{"compound": "orthorhombic CdHg4S2Se3", "space_group": "Imm2", "method": "HSE06", "computed energy gap [eV]": 0.3}
{"compound": "orthorhombic SrPb2Te3", "space_group": "Immm", "method": "HSE06", "computed energy gap [eV]": 1.8}
{"compound": "tetragonal K3InBr4", "space_group": "I4/mmm", "system": "+3.6% biaxial strain in the (001) plane, other dimensions held", "method": "DSH", "computed energy gap [eV]": 4.7}
{"compound": "tetragonal V3Se2", "space_group": "I4/mmm", "method": "vdW-DF3-opt2", "computed energy gap [eV]": 0.0}
{"compound": "Ba2Cu2HfSe4S", "space_group": "Cm", "method": "HISS", "computed energy gap [eV]": 1.2}
{"compound": "cubic cadmium(II) fluoride", "method": "WC", "computed energy gap [eV]": 2.9, "experiment": "band gap = 8.0 eV (approximate)"}
{"compound": "tetragonal Cu2HgSiSe4", "space_group": "I-42m", "system": "-4.5% biaxial strain in the (001) plane", "method": "HSE06", "computed energy gap [eV]": 1.3}
{"compound": "monoclinic PbCd3Se4", "space_group": "Cm", "method": "r²SCAN+rVV10", "computed energy gap [eV]": 1.4}
{"compound": "hexagonal SrMgAl4", "space_group": "P6/mmm", "system": "+2% uniaxial strain along [11-20]", "method": "vdW-DF-cx", "computed energy gap [eV]": 0.0}
{"compound": "trigonal V2Os", "space_group": "P-3m1", "method": "PBEsol", "computed energy gap [eV]": 0.0}
{"compound": "rhombohedral tungsten disulphide", "system": "+0.5% uniaxial strain along [11-20]", "method": "r²SCAN0", "computed energy gap [eV]": 2.3, "experiment": "unstrained WS2 (3R, R3m): optical gap = 2.07 eV"}
{"compound": "monoclinic Sn3GeO8", "space_group": "C2/m", "method": "r2SCAN", "computed energy gap [eV]": 1.8}
{"compound": "monoclinic GaAl3PAs3", "space_group": "Cm", "system": "-1.5% biaxial strain in the (010) plane", "method": "r²SCAN0", "computed energy gap [eV]": 2.8}
{"compound": "rhombohedral Ca3Bi2Se6", "space_group": "R-3m", "method": "PBEsol", "computed energy gap [eV]": 0.9}
{"compound": "ZrTiPt", "space_group": "P4/nmm", "method": "M06-SX", "computed energy gap [eV]": 0.0}
{"compound": "cubic SrCaAuSb", "space_group": "F-43m", "method": "GW (G0W0 from HSE06)", "computed energy gap [eV]": 0.8}
{"compound": "orthorhombic BeZnS2", "space_group": "Pmc21", "method": "LMBJ", "computed energy gap [eV]": 4.6}
{"compound": "tetragonal Y2ZrN3", "space_group": "I4/mmm", "method": "HSE06", "computed energy gap [eV]": 0.0}
{"compound": "delafossite ScCuO2", "space_group": "R-3m", "system": "-3.6% uniaxial strain along [0001], other dimensions held", "method": "PBEsol", "computed energy gap [eV]": 2.2, "experiment": "unstrained ScCuO2 (3-layer polytype, R-3m): optical gap = 3.88 eV (powder, UV-vis absorption spectra)"}
{"compound": "orthorhombic HfGaGe", "space_group": "Imma", "method": "HISS", "computed energy gap [eV]": 0.0}
{"compound": "orthorhombic In2B3P5", "space_group": "Imm2", "method": "PBEsol", "computed energy gap [eV]": 0.0}
{"compound": "triclinic Au2Al2SeS3", "space_group": "P1", "method": "HSE06", "computed energy gap [eV]": 1.3}
{"compound": "R-Nb2O5", "space_group": "C2/m", "method": "HISS+SOC", "computed energy gap [eV]": 4.3, "experiment": "Nb2O5 (phase not stated): band gap = 3.4 eV (n-type)"}
{"compound": "tetragonal MoPtAl2", "space_group": "P4/mmm", "system": "-3% biaxial strain in the (001) plane, other dimensions held", "method": "HSE06", "computed energy gap [eV]": 0.0}
{"compound": "Cs2K2NaLi3Te4", "space_group": "Fmm2", "method": "HSE06", "computed energy gap [eV]": 2.9}
{"compound": "Ba2InO3Br", "space_group": "P4/nmm", "system": "-2% biaxial strain in the (001) plane", "method": "HSE06", "computed energy gap [eV]": 3.4}
{"compound": "rhombohedral Be3CdSe2Te2", "space_group": "R3m", "method": "r2SCAN", "computed energy gap [eV]": 2.1}
{"compound": "monoclinic Ti3TaSe6Te2", "space_group": "P2/m", "system": "on the lattice of Hf3TaSe6Te2", "method": "HSE06", "computed energy gap [eV]": 0.0}
{"compound": "rhombohedral zinc metasilicate", "space_group": "R-3c", "method": "LDA", "computed energy gap [eV]": 2.8}
{"compound": "trigonal W3MoS4Te4", "space_group": "P3m1", "method": "rVV10", "computed energy gap [eV]": 0.0}
{"compound": "C14 Be2W", "method": "PBEsol", "computed energy gap [eV]": 0.0}
{"compound": "tetragonal Au3ZnAl2", "space_group": "P4/mmm", "system": "on the lattice of Ni3ZnAl2", "method": "LDA", "computed energy gap [eV]": 0.0}